DFT results

We ran r2SCAN+rVV10 on Na₂SnSe₃ (Cmc2₁) and found that its volume is 30.4 Å³ per atom.
When CuZnSeBr (Pmmn) is calculated with HSE06+D3, the volume is 21.9 Å³ per atom.
When Rh2GaAs (Pmc21) is calculated with r2SCAN, the volume is 15.3 Å³ per atom.
We ran r2SCAN on RhPdP (P-62m) (no spin) and found that its volume is 13.7 Å³ per atom.
We ran r2SCAN on LiMg₂ReO₆ (R3) and found that its volume is 10.3 Å³ per atom.
When ZnBeB₂O₅ (P2₁/c) is calculated with r2SCAN, the volume is 9.9 Å³ per atom.
We ran r2SCAN on BaAuGe (P-6m2) and found that its volume is 28.2 Å³ per atom.
When silver zirconium phosphate (R-3c) is calculated with r2SCAN+rVV10, the volume is 14.3 Å³ per atom.
When In₂TaCl₆ (I4/mmm) is calculated with r2SCAN+rVV10, the volume is 26.3 Å³ per atom.
We ran PBEsol on ordered Sr₀.₅Ca₀.₅AlGe (P-6m2) and found that its volume is 23.2 Å³ per atom.
When InCrO₃ (R-3) is calculated with r2SCAN+U, the volume is 11.2 Å³ per atom.
In experiments on NaSbS2 (P-1), the volume is 23.95 Å³/atom (diffraction). We ran vdW-DF-cx on monoclinic sodium metathioantimonite and found that its volume is 23.5 Å³ per atom.